First-principles data

MACE-MPA-0 (machine-learned potential) run on Zr3V2N5 (Immm) finished: formation energy = -1.4 eV per atom
revPBE run on CSi2 (P3m1) (remark: doubtful: it includes the strain energy of another functional's geometry) finished: formation energy = 0.5 eV per atom
GGA-PBE run on Ta2VSi6 (C222) finished: formation energy = -0.5 eV per atom
PW91 run on InGaAlP3 (C2221) (remark: doubtful: it includes the strain energy of another functional's geometry) finished: formation energy = -0.4 eV per atom
GGA-PBE run on SrSnS3 (R3m) (remark: doubtful: it includes the strain energy of another functional's geometry) finished: formation energy = -0.8 eV per atom
GGA-PBEsol run on Rb2PdF6 (Fm-3m) finished: formation energy = -2.1 eV per atom
revPBE run on PbMgSeTe (R3m) finished: formation energy = -0.7 eV per atom
GGA-PBEsol run on HfMoN2 (P-6m2) (remark: doubtful: it includes the strain energy of another functional's geometry) finished: formation energy = -1.2 eV per atom
GGA-PBEsol run on HfTiNbN3 (Cmmm) finished: formation energy = -1.7 eV per atom
PBE+U run on Ag2Co2Ge2O7 (Ama2) finished: formation energy = -1.4 eV per atom
LDA run on Nb2CrN3 (Immm) (remark: doubtful: it includes the strain energy of another functional's geometry) finished: formation energy = -1.4 eV per atom
GGA-PBE run on silver indium telluride (P4/mmm) finished: formation energy = -0.2 eV per atom; vs observed: AgInTe2 (I-42d): formation enthalpy = -115 kJ/mol, or -0.298 eV per atom (at 298 K, by electromotive force measurements)
LAK run on rock-salt scandium nitride (Fm-3m) finished: formation energy = -2.1 eV per atom; vs observed: formation enthalpy = -75 kcal/mol (298 K)
LAK run on Y3Sc2AlN6 (P2/m) (remark: doubtful: it includes the strain energy of another functional's geometry) finished: formation energy = -1.6 eV per atom
GGA-PBE run on Pb3SiSe (P3m1) finished: formation energy = 0.0 eV per atom
vdW-DF-C09 run on LiMg2Zn (Fm-3m) finished: formation energy = -0.1 eV per atom
SevenNet-0+D3(BJ) (machine-learned potential) run on titanium orthosilicate (P2) finished: formation energy = -2.9 eV per atom
PBE+rVV10L run on SnSi5 (P3m1) finished: formation energy = 0.1 eV per atom
GGA-PBEsol run on ZrNbSi4 (C2/m) finished: formation energy = -0.6 eV per atom
r²SCAN run on CuIn2O4 (Fd-3m) finished: formation energy = -1.4 eV per atom
PBE+D3(BJ) run on WZ indium phosphide finished: formation energy = -0.2 eV per atom; vs observed: InP (F-43m): formation enthalpy = -88.7 kJ/mol (298 K)
MACE-MPA-0 (machine-learned potential) run on Cs2Sr8Si3S5 (Fmm2) finished: formation energy = -1.0 eV per atom
revTPSS run on ordered PbS0.2Te0.8 (I4/mmm) (remark: doubtful: it includes the strain energy of another functional's geometry) finished: formation energy = -0.4 eV per atom
PW91 run on CuGaF4 (Cmmm) (remark: doubtful: it includes the strain energy of another functional's geometry) finished: formation energy = -2.0 eV per atom
revPBE run on HfZrTi2O8 (C222) (remark: doubtful: it includes the strain energy of another functional's geometry) finished: formation energy = -3.1 eV per atom
PBE+U run on LaMnF6 (P42/mcm) finished: formation energy = -3.6 eV per atom
SevenNet-l3i5 (machine-learned potential) run on Na3As-type lithium phosphide finished: formation energy = -0.7 eV per atom
SevenNet-0 (machine-learned potential) run on Ga4Al2N5Sb (P3m1) finished: formation energy = -0.6 eV per atom
GGA-PBE run on HfTiSe2Te2, two-dimensional structure finished: formation energy = -1.0 eV per atom
GGA-PBE run on TaWS2Se2 (P-6m2) (remark: doubtful: it includes the strain energy of another functional's geometry) finished: formation energy = -0.8 eV per atom
GGA-PBE run on Mg2GeSiN4 (Pc) (remark: doubtful: it includes the strain energy of another functional's geometry) finished: formation energy = -0.8 eV per atom
SevenNet-l3i5 (machine-learned potential) run on InAlSe3 (P63/mmc) finished: formation energy = -0.6 eV per atom